DFT results

Compound & Symmetry & System & Theory & Result & measured \\
\hline
Ca$_2$LaAgF$_8$ & I4/mmm, #139 & - & DFT (r2SCAN) & phononic thermal conductivity κ$_{ph}$ parallel to the crystallographic a axis at 300 K from the BTE at the r2SCAN level 2.88 W/mK; lattice contribution to the thermal conductivity along b at 300 K (Boltzmann transport, r2SCAN meta-GGA) 2.88 W/mK; lattice thermal conductivity along [001] at 300 K obtained by solving the BTE with r2SCAN force constants 2.71 W/mK; κ-weighted median phonon MFP (r2SCAN, BTE, 300 K) 17.5 nm; κ$_L$ (avg., isotopically pure, 300 K, r2SCAN-BTE) 2.83 W/mK; 4-phonon to total scattering rate ratio for heat-carrying modes (phonon BTE, r2SCAN, 300 K) 11.0 % & - \\
Ni$_2$Mn$_3$O$_8$ & C2/m, #12 & - & HSE06, on the structure from r2SCAN+U, of the electrons alone, at long wavelengths & RI 2.486; Δn 0.382 & - \\
wurtzite CdSe & P63mc & - & DD-RSH-CAM with spin-orbit coupling & calculated difference between the lowest direct and fundamental band gaps (E$_{dir}$ − E$_g$) in DD-RSH-CAM 0.00 eV & - \\
copper(I) tetracyanoborate & P$\bar{4}$3m, #215 & - & hybrid DFT (HSE06) & calculated bandgap 4.83 eV & - \\
vanadium monoxide & Pmmn, #59 & - & DFT (r2SCAN) & enthalpy of formation -2.25 eV per atom & VO (face-centred cubic, NaCl type, Fm-3m): formation enthalpy = -432 kJ/mol, or -2.24 eV/atom (298 K) \\
BaAuSb & P6$_3$/mmc, #194 & gap: HSE06, wavelength: 365, period: 100, width: 30, height: 150 & Meep, on PBEsol & polarization extinction ratio (PER) of the wire grid at 365 nm 23.8 dB; wire-grid transmission for the passed polarisation at 365 nm 66 % & - \\
VFeAs2 & Pmc21 & - & DFT (r2SCAN) & ω$_p$,mid/ω$_p$,max (principal values) 0.88; flat-surface absorptance averaged over the solar spectrum 48 %; visible light transmission (VLT) at 10 nm film thickness 23 %; −ε′/ε″ (633 nm) 0.00; power reflection coefficient at 633 nm 50 %; polarization-dependent reflectance difference (633 nm) 1 points & - \\
gadolinium stannate & Fd$\bar{3}$m, #227 & - & DFT (r2SCAN) & lowest zone-centre optical mode frequency 62 1/cm & - \\
lithium chloride & P6$_3$mc, #186 & - & hybrid DFT (HSE06) & calculated bandgap 7.35 eV & LiCl (Fm-3m): band gap = 9.33 eV \\
beta-lithium gallate & - & - & DFT (r2SCAN) & magnetization M 0.00 Bohr magnetons per atom & - \\
MnNi$_7$ & Fm$\bar{3}$m, #225 & - & r2SCAN, with independent particles & extinction coefficient κ of the film at a wavelength of 365 nm 3.05; film RI at 365 nm 1.80 & - \\
trirutile-type Li2MoF6 & P42/mnm & - & DFT (r2SCAN) & atomic volume 11.1 Å3/atom & volume = 11.21 Å³/atom (diffraction) \\
wurtzite magnesium telluride & P6$_3$mc, #186 & - & hybrid DFT (HSE06) & calculated smallest valence-to-conduction band separation at the same k-point 3.36 eV & band gap = 3.49 eV (β, wurtzite, direct) \\
(10$\bar{1}$4) Nb$_2$Cr$_2$C$_3$ surface & R$\bar{3}$m, #166 & - & DFT (r2SCAN) & electron work function 3.76 eV & - \\
CuInTe2 & I-42d & - & DFT (r2SCAN) & calculated smallest valence-to-conduction band separation at the same k-point 0.43 eV & band gap = 0.95 eV (chalcopyrite, 298 K) \\
Cd3Te2Se & Cc & - & DFT (r2SCAN) & enthalpy of formation -0.63 eV per atom & - \\
Ga$_2$Ti$_2$O$_7$ & P2$_1$/c, #14 & - & r2SCANh & enthalpy of formation -2.70 eV per atom & - \\
chalcopyrite zinc tin arsenide & - & - & DFT (r2SCAN) & K$_0$ 62 GPa & - \\
(110) RbInTe$_2$ surface & I4/mcm, #140 & - & DFT (r2SCAN) & valence band maximum below the vacuum level 3.44 eV & - \\
ordered BeTe$_{0.5}$S$_{0.5}$ & I$\bar{4}$2d, #122 & - & hybrid DFT (HSE06) & atomic volume 17.9 Å3/atom & - \\
Sr2YTaO6 & P21/c & - & hybrid DFT (HSE06) & calculated smallest valence-to-conduction band separation at the same k-point 5.55 eV; mass density 6.40 g/cm³; signed distance to the hull of all other phases (positive above) -36 meV atom⁻¹ & optical gap = 4.7 eV (at room temperature, from the onset of optical absorption) \\
Na4NiO4 & P-1 & - & r2SCAN+U & signed distance to the hull of all other phases (positive above) 36 meV atom⁻¹ & - \\
NaAgGa2O4 & I-4 & temperature: 300, mass of: Ag, mass: 23.0 & Boltzmann equation in r2SCAN, with Ag's mass set to 23 & Tr(κ$_{ph}$)/3 at T = 300 K from the phonon Boltzmann equation at the r2SCAN level, with one atomic species assigned a different mass 5.80 W/mK; lattice thermal conductivity along the most conductive direction at 300 K (BTE, r2SCAN, atomic mass of one element changed) 5.95 W/mK; lowest directional κ$_L$ at 300 K (r2SCAN, phonon BTE, mass of one element altered) 5.51 W/mK; ratio of maximum to minimum directional lattice thermal conductivity at 300 K from the Boltzmann transport equation with r2SCAN and an altered atomic mass for one element 1.08; direction-averaged κ$_L$ at 300 K without isotope scattering (r2SCAN phonon BTE, modified atomic mass for one element) 5.82 W/mK; mean phonon Γ/ω at 300 K (r2SCAN BTE, atomic mass of one species altered) 3.00 % & - \\
Li2SnSe3 & Cc & - & hybrid DFT (HSE06) & calculated smallest valence-to-conduction band separation at the same k-point 2.36 eV; calculated band gap with SOC 2.26 eV & - \\